Calculated properties

LuCuS2 (P-421m)
functional: MS1
volume: 19 Å³ per atom
expt.: LuCuS2 (Pnma): volume 20.06 Å³/atom (diffraction)

orthorhombic Al₃PAs₂ (#44), +3% (001) biaxial strain, out-of-plane dimension fixed
functional: r2SCAN
energy relative to the unstrained cell: 21.33 meV/atom
mean in-plane stress, positive in tension: 4.873 GPa